With PET-OMat-S (machine-learned potential), we obtain for zinc antimonate (ZnSb2O6) [#162] an elastic stiffness constant C44 of 33.39 GPa, a VRH Poisson's ratio of 0.320, a longitudinal sound velocity vl (polycrystalline) of 5.474 km s⁻¹, a polycrystalline shear wave velocity of 2.818 km s⁻¹ and a Debye temperature from elastic wave velocities of 408.3 K. Experimentally, ZnSb2O6 (tetragonal trirutile, P42/mnm) has a Debye temperature of 539 K (ceramic, calorimetric, heat capacity).

With DFT-PBEsol, we obtain for GeSi5C6 [#115] (constrained to the SnSi5C6 lattice) a B0 of 174 GPa.

With hybrid DFT (HSE06), we obtain for Cd3Pb3Se2Te4 [#8] (constrained to the Cd3Hg3Se2Te4 lattice) a mean nearest-neighbor separation of 2.847 Å and an average Pb-site bond length (4 nearest neighbors) of 3.172 Å.

With DFT (r2SCAN), we obtain for CsAuS [Cmcm] a calculated smallest direct gap of 2.361 eV.